Compound, Symmetry, System, Functional, Computed smallest direct gap [eV], measured
ordered Sc0.5Al0.5N, P4/mmm, "+2% biaxial strain in the (110) plane, other dimensions held", DFT-PBE, 0.767, -
2H-WS2, P63/mmc, -2.25% uniaxial strain along [11-20], HSE06@PBE, 2.416, unstrained WS2 (P63/mmc): smallest direct gap 1.97 eV (spectroscopic ellipsometry)